Calculated properties

Compound  Space group  System  Theory  Remark  Computed direct gap Eg,dir [eV]  measured
monoclinic ordered W0.5Mo0.5Si2  P2, no. 3  -  MS2  doubtful: the gap is so narrow that the bands may be crossed or inverted  0.619  -
monoclinic PtS2Se2Sn  P2/m, no. 10  -  rev-vdW-DF2  -  0.556  -
rhombohedral GaInO3  R-3, no. 148  +1.6% uniaxial strain along [0001]  GGA-PBEsol  -  1.821  unstrained GaInO3 (β-Ga2O3 type, C2/m): band gap 3.3 eV (approximate)
orthorhombic tridymite (SiO2)  C2221  +3% uniaxial strain along [010]  HSE06@PBE  -  7.357  unstrained SiO2 (P42/mnm): optical gap 8.75 eV (single crystal, 290 K, optical absorption threshold)
orthorhombic Al3As2P  Imm2, no. 44  +2% uniaxial strain along [100], other dimensions held  GW (G₀W₀@PBE)  -  2.368  -
rhombohedral ordered Cd0.5Zn0.5Se0.5Te0.5  R3m, no. 160  -0.8% biaxial strain in the (0001) plane  GGA-PBE  -  0.636  -
GeO2  Ima2  -  DFT-LDA  -  3.912  GeO2 (rutile, P42/mnm): band gap 4.6 eV (single crystal, spectroscopic ellipsometry)
monoclinic MgO8Ta2Zr  P2, no. 3  -  HSE  -  5.503  -
HgSO4  Pmn21  on the lattice of CdSO4  HSE03  -  3.705  -
hydrophilite (CaCl2)  -  -  GW (G₀W₀@PBEsol)  -  8.432  band gap 10.5 eV (single crystal, XPS and quantum yield)
tetragonal AlAsO4  I-4, no. 82  -  PBE0@PBE  -  6.980  -
marcasite-type P2Ru  -  -  GW (G₀W₀@PBE)  -  1.431  -
cubic AlP  -  -  GW (G₀W₀@PBE)  -  3.952  smallest direct gap 3.6 eV (298 K)
orthorhombic GeS  -  -  LDA (VWN)  -  1.058  smallest direct gap 1.6 eV (single crystal, room-temperature absorption)
rhombohedral In6O12W  R-3, no. 148  +0.5% uniaxial strain along [1-100]  r²SCAN  -  2.720  -
Zn6SSe3Te2  P3m1  at 3 GPa  HSE06@PBE  -  1.253  -